According to r²SCAN+rVV10, wurtzite AlN with Mg on 16.7% of the cation sites and Hf on 16.7% of the cation sites ((0001) film at +2% biaxial strain, one quasi-random Al32Mg8Hf8N48 cell) (remark: not checked against measurements) has an a of 3.301 angstrom and a unit-cell parameter c of 4.915 angstrom. Experimentally, HfNiP (Pnma) has a = 6.24, b = 3.716, c = 7.135 Å (on the paper's own axes). According to r2SCAN, orthorhombic HfNiP (space group Pnma) (lattice constants ordered as b < a < c) has a lattice constant a of 6.279 angstrom, a unit cell dimension b of 3.686 angstrom and a c-axis length of 7.101 angstrom. At the r²SCAN+rVV10 level, the (010) 180° DW in polar Pca21-phase Hf0.944Si0.056O2 (same tetragonal pattern on both sides, polar layers in registry, one random alloy configuration, 216-site supercell) shows an a (single domain) of 5.270 angstrom, a lattice constant b (of a single domain) of 4.989 Å and a c-axis lattice constant of the single-domain state of 5.025 angstrom. At the LDA level, In-doped wurtzite AlN with In on 16.7% of cation sites ((0001) film, in-plane biaxial strain -2%, a single quasi-random Al40In8N48 configuration) (remark: not checked against measurements) shows an a of 3.090 angstrom and a unit-cell parameter c of 5.134 angstrom. At the r2SCAN level, wurtzite GaN in which Zn replaces 12.5% of the cations and 4.17% of the N sites are left vacant for charge compensation (cell and ions relaxed to zero stress, single Ga42Zn6N46 SQS cell) (remark: not checked against measurements) shows an a of 3.204 angstrom and a unit-cell parameter c of 5.215 angstrom. According to LDA, sphalerite-type Ga0.75Sc0.25N with Lu occupying 4.17% of the cation sublattice (cell and ions relaxed to zero stress, single Ga34Sc12Lu2N48 SQS cell) (remark: not checked against measurements) has an a of 4.568 angstrom. As measured, Re3N (P-6m2) has a = 2.811, c = 7.154 Å. At the r2SCAN level, hexagonal Re3N (space group P-6m2) shows a lattice constant a of 2.8126 angstrom and a c-axis length of 7.1315 angstrom. Experimentally, HfNi (Cmcm) has a = 3.22, b = 9.82, c = 4.12 Å (cell quoted from ICSD entry 638689, on the paper's own axes). According to PBEsol, B33 HfNi (space group Cmcm) (cell edges ordered a < c < b) has a lattice constant a of 3.214 angstrom, a unit cell dimension b of 9.719 angstrom and a c-axis length of 4.027 angstrom. According to r²SCAN+rVV10, wurtzite-structure GaN containing 8.33 at.% beryllium and 8.33 at.% germanium relative to total cations (cell and ions relaxed to zero stress, single Ga40Be4Ge4N48 SQS cell) (remark: not checked against measurements) has an a of 3.146 angstrom and a unit-cell parameter c of 5.124 angstrom. At the r2SCAN level, wurtzite-structure GaN containing 16.7 at.% magnesium and 16.7 at.% zirconium relative to total cations (cell and ions relaxed to zero stress, single Ga32Mg8Zr8N48 SQS cell) (remark: not checked against measurements) shows an a of 3.293 angstrom and a unit-cell parameter c of 5.225 angstrom. According to PBEsol, Y-doped wurtzite AlN with Y on 33.3% of cation sites ((0001) film, in-plane biaxial strain +3%, a single quasi-random Al32Y16N48 configuration) (remark: not checked against measurements) has an a of 3.451 angstrom and a unit-cell parameter c of 4.974 angstrom. According to PBEsol, zinc blende Ga0.75Sc0.25N with Gd on 16.7% of the cation sites (stress-free, one quasi-random Ga28Sc12Gd8N48 cell) (remark: not checked against measurements) has an a of 4.714 angstrom. Experiment gives Pb (P63/mmc) a = 3.48, c = 5.59 Å (diffraction). At the PBEsol level, hexagonal close-packed Pb (remark: the lattice has imaginary phonons at 295 K in one or more functionals) shows a lattice constant a of 3.467 angstrom and a c-axis length of 5.7391 angstrom. At the r²SCAN+rVV10 level, NaCl-type MgO with 2 Ba substituted for Mg per 16 formula units (one quasi-random cell, stress-free, space group Fmm2, pseudocubic axes a ≤ b ≤ c) (remark: not checked against measurements; the rock-salt cell is partly reconstructed) shows a lattice constant a of 4.139 angstrom, a unit-cell dimension b of 4.618 angstrom, a c-axis length of 4.618 angstrom, a volume per formula unit of 22.06 Å3 and a largest deviation of α, β or γ from 90° of 2.1 °. At the r²SCAN+rVV10 level, TiO2:Al,F (rutile, 1 Al_Ti + 1 F_O in 8 f.u.) (lowest-energy configuration found, (101) film coherently strained to SnO2, space group P1, ideal rutile axes) (remark: not checked against measurements; for one orientation of the dopants) shows a lattice constant a of 4.737 angstrom, a unit-cell dimension b of 4.747 angstrom, a c-axis length of 2.918 angstrom, a volume per formula unit of 32.73 Å3 and a largest deviation of α, β or γ from 90° of 3.7 °. According to LDA, wurtzite-structure AlN containing 16.7 at.% magnesium and 16.7 at.% zirconium relative to total cations ((0001) film, in-plane biaxial strain +3%, a single quasi-random Al32Mg8Zr8N48 configuration) (remark: not checked against measurements) has an a of 3.323 angstrom and a unit-cell parameter c of 4.776 angstrom. At the PBEsol level, scandium-doped AlN, rocksalt phase, doping level 66.7% of cation sites (cell and ions relaxed to zero stress, single Sc32Al16N48 SQS cell) shows an a of 4.349 angstrom. At the LDA level, gallium-doped Al0.83Sc0.17N, rocksalt phase, doping level 50% of cation sites (cell and ions relaxed to zero stress, single Ga24Al16Sc8N48 SQS cell) shows an a of 4.180 angstrom. According to r²SCAN+rVV10, SrTiO3 (perovskite, 4 f.u. cell, 3 Ba in place of Sr) (lowest arrangement found, (001) film clamped to the lattice of SrRuO3, space group P4mm, pseudocubic axes a ≤ b) (remark: not checked against measurements; for one orientation of the dopants) has a lattice constant a of 3.910 angstrom, a unit-cell dimension b of 3.910 angstrom, a c-axis length of 4.077 angstrom, a volume per formula unit of 62.32 Å3 and an average cation–anion–cation bond angle between linked octahedra of 173.8 °. According to PBEsol, perovskite CaTiO3 with 2 substitutional Nb_Ti and 1 V_Ca in 8 formula units (lowest-energy configuration found, zero stress, space group P1, pseudocubic axes with a ≤ b ≤ c) (remark: not checked against measurements) has a lattice constant a of 3.816 angstrom, a unit-cell dimension b of 3.824 angstrom, a c-axis length of 3.834 angstrom, a volume per formula unit of 55.93 Å3, an average cation–anion–cation bond angle between linked octahedra of 153.8 ° and a largest deviation of α, β or γ from 90° of 1.2 °. According to r²SCAN+rVV10, Sb-doped wurtzite AlN with Sb on 4.17% of cation sites (cell and ions relaxed to zero stress, single Al46Sb2N48 SQS cell) (remark: not checked against measurements) has an a of 3.119 angstrom and a unit-cell parameter c of 5.048 angstrom. According to r2SCAN, sphalerite-type Ga0.75Sc0.25N with Al occupying 50% of the cation sublattice (cell and ions relaxed to zero stress, single Al24Sc12Ga12N48 SQS cell) has an a of 4.528 angstrom. According to r²SCAN+rVV10, polar orthorhombic (Pca21) Hf0.5Zr0.5O2 with Sc on 12.5% of the cation sites and compensating vacancies on 3.12% of the O sites ((111) film, in-plane biaxial strain -2%, a single quasi-random Hf14Zr14Sc4O62 configuration) (remark: not checked against measurements; the polar phase is strongly distorted) has an a of 5.161 angstrom, a cell length b of 5.026 angstrom and a unit-cell parameter c of 5.066 angstrom. According to r²SCAN+rVV10, wurtzite-type Al0.75Sc0.25N containing Si at 6.25% of cation sites and charge-balancing cation vacancies at 2.08% of cation sites ((0001) film, in-plane biaxial strain -1%, a single quasi-random Al32Sc12Si3N48 configuration) (remark: not checked against measurements) has an a of 3.180 angstrom and a unit-cell parameter c of 5.040 angstrom. According to PBEsol, layered hexagonal Al0.75Sc0.25N doped with 2.08 cat% La, held flat (cell and ions relaxed to zero stress, single Al35Sc12LaN48 SQS cell) (remark: not checked against measurements) has an a of 3.422 angstrom and a unit-cell parameter c of 4.278 angstrom. According to PBEsol, polar orthorhombic (Pca21) Hf0.5Zr0.5O2 with Ca on 3.12% of the cation sites and compensating vacancies on 1.56% of the O sites ((001) film, in-plane biaxial strain -1%, a single quasi-random Zr16Hf15CaO63 configuration) (remark: not checked against measurements) has an a of 5.192 angstrom, a cell length b of 4.988 angstrom and a unit-cell parameter c of 5.111 angstrom. According to r²SCAN+rVV10, polar orthorhombic (Pca21) ZrO2 with Y on 12.5% of the cation sites and compensating vacancies on 3.12% of the O sites ((111) film at 0% biaxial strain, one quasi-random Zr28Y4O62 cell) (remark: not checked against measurements; a more distorted form of the stress-free polar phase is lower) has an a of 5.280 angstrom, a cell length b of 5.106 angstrom and a unit-cell parameter c of 5.160 angstrom. According to PBEsol, sphalerite-type GaN with Zn and Zr occupying 12.5% and 12.5% of the cation sublattice, respectively (cell and ions relaxed to zero stress, single Ga36Zn6Zr6N48 SQS cell) (remark: not checked against measurements) has an a of 4.566 angstrom. According to PBEsol, zinc blende AlN with In on 33.3% of the cation sites (stress-free, one quasi-random Al32In16N48 cell) (remark: not checked against measurements) has an a of 4.572 angstrom. At the r²SCAN+rVV10 level, Mg/Zr co-doped rocksalt GaN with 8.33% Mg and 8.33% Zr on the cation sites (cell and ions relaxed to zero stress, single Ga40Mg4Zr4N48 SQS cell) (remark: not checked against measurements) shows an a of 4.263 angstrom. Experimentally, Al2CuMg (Cmcm) has a = 4.012, b = 9.265, c = 7.124 Å (diffraction, on the paper's own axes). According to RPBE, Al2CuMg (space group Cmcm) has a lattice constant a of 4.0483 angstrom, a unit cell dimension b of 9.3789 angstrom and a c-axis length of 7.1884 angstrom. At the r²SCAN+rVV10 level, polar orthorhombic (Pca21) ZrO2 with Gd on 12.5% of the cation sites and compensating vacancies on 3.12% of the O sites (cell and ions relaxed to zero stress, single Zr28Gd4O62 SQS cell) (remark: not checked against measurements; a more distorted form of the stress-free polar phase is lower) shows an a of 5.293 angstrom, a cell length b of 5.110 angstrom and a unit-cell parameter c of 5.166 angstrom.